Calculated properties

In4AlN5 (Cm), -1% biaxial strain in the (001) plane
functional: GFN1-xTB (tight binding)
atomic volume: 16.1 A^3/atom

HfPo (F-43m)
functional: r2SCAN+SOC
atomic volume: 36.4 A^3/atom
lab value: HfPo (P63/mmc): volume 23.95 Å³/atom (diffraction)

Si2CGe (Pmc21), -1% biaxial strain in the (100) plane
functional: CHGNet 0.3.0 (machine-learned potential)
remark: doubtful: it relaxed to a cell whose proportions differ from the given one's by over 8%
atomic volume: 14.8 A^3/atom

Ta3Cu4 (I4/mmm)
functional: MS-B86bl
atomic volume: 14.3 A^3/atom

NbZr2Se3Te2S (Cm)
functional: rev-vdW-DF2
atomic volume: 25.5 A^3/atom

Bi2SbS2 (C2/m), +3% biaxial strain in the (001) plane
functional: PBEsol
atomic volume: 27.6 A^3/atom

Ni2AuZn (I4/mmm)
functional: r2SCAN
atomic volume: 12.9 A^3/atom

Mn5InAl4 (P4/mmm)
functional: MACE-MPA-0 (machine-learned potential)
atomic volume: 14.1 A^3/atom

TaNiAgAl (F-43m)
functional: vdW-DF3-opt1
atomic volume: 14.7 A^3/atom

Pb5S2SeTe2 (I4mm), at 1.5 GPa
functional: PET-MAD-S 1.6 (machine-learned potential)
atomic volume: 30.0 A^3/atom

AgSnBi2Te4 (P2/m), at 8 GPa
functional: PBEsol
atomic volume: 26.4 A^3/atom

Mg2AlBiO6 (R3)
functional: MACE-MPA-0 (machine-learned potential)
atomic volume: 11.1 A^3/atom

Ta2MoS4Se2 (P-6m2), -1.5% biaxial strain in the (0001) plane
functional: LDA
atomic volume: 18.6 A^3/atom

Ta3CrAl2C2 (P3m1)
functional: HISS
atomic volume: 13.3 A^3/atom

TiGa4 (Im-3m)
functional: PBEsol
atomic volume: 20.7 A^3/atom

GeSiCSn (I212121)
functional: HSE06
atomic volume: 17.8 A^3/atom